Calculated properties

## ordered Sc0.5Al0.5N [R-3m], +1% biaxial strain in the (11-20) plane
PBE results
remark: without LO-TO splitting
highest phonon wavenumber at q = 0 (without LO–TO splitting): 655 cm⁻¹

## ScSe [Fm-3m], on the lattice of ScS
PBE results
elastic constant C44: 23.73 GPa

## HfZrCN [R3m], -1.5% biaxial strain in the (0001) plane
PET-OMAD-S (machine-learned potential) results
mean atomic volume: 11.8 Å³/atom

## ordered W0.5Mo0.5S2, ultrathin sheet, +0.75% uniaxial strain in its plane, at right angles to a shortest lattice vector
revPBE+SOC results
ionization energy: 5.63 eV

## CuIn2PS2 [I-4m2]
PBEsol results
mean atomic volume: 22.3 Å³/atom

## Ag2CdPb [F-43m]
r²SCAN results
mean atomic volume: 21.7 Å³/atom

## NbWS2Se2 [Cm]
PBE+D3(BJ) results
calculated bandgap energy: 0.00 eV

## Cs3MnNi2F9 [P63/mmc]
PBE+U results
a-axis length: 6.196 Å
c: 14.91 Å

## Na2CaSe2 [Ibam]
PBE0@PBE results
calculated bandgap energy: 3.66 eV

## RuFeNiAl [F-43m], +0.8% uniaxial strain along [111]
MACE-MPA-0 (machine-learned potential) results
energy relative to the unstrained structure: 0.724 meV/atom
σ (uniaxial, tension positive): 2.241 GPa

## WO3 [Pm-3m]
BLYP results
mean atomic volume: 14.3 Å³/atom
measured: WO3 (P21/c): volume 13.22 Å³/atom (diffraction)

## Li2CuTlAs2 [R3m], at 10 GPa
r²SCAN results
near-Fermi-level density of states (DOS, window half-width ≈ 0.2 eV): 0.072 states/eV per atom